Calculated properties

With Stillinger-Weber (force field), we obtain for trigonal Zn$_6$STe$_5$ in P3m1, No. 156 a mean atomic volume of 26.8 Å³ per atom.
With vdW-DF2, we obtain for rhombohedral BiBa$_2$SbO$_6$ (+0.5% biaxial strain parallel to (0001)) a mean atomic volume of 17.1 Å³ per atom. Experimentally, unstrained BiBa2SbO6 (R-3) has a volume of 15.66 Å³/atom (diffraction).
With DFT-LDA, we obtain for Ag2MoBr6 in R-3 (+0.5% uniaxial strain along [11-20]) a net spin moment of 0.22 μB/atom.
Calculations on tetragonal HgK$_2$SiSe$_4$ in I$\bar{4}$2m, No. 121 with HSE06 hybrid DFT yield an incompressibility of 22 GPa.
Calculations on cubic Lu$_2$Si$_2$O$_7$ in Fd$\bar{3}$m, No. 227 with DFT (PBEsol) yield an incompressibility of 241 GPa.
Calculations on MgCrF5 in C2/c (spins 90° spiral) with HSE06 hybrid DFT yield a calculated energy gap of 5.10 eV.
Calculations on orthorhombic Ce$_2$N$_2$Cl$_5$ in Cmmm, No. 65 (2 GPa) with r2SCAN meta-GGA yield a mean atomic volume of 25.2 Å³ per atom.
With HSE06 hybrid DFT, we obtain for tetragonal lithium uranium oxide Li$_3$UO$_4$ in I4/mmm, No. 139 a calculated energy gap of 3.39 eV.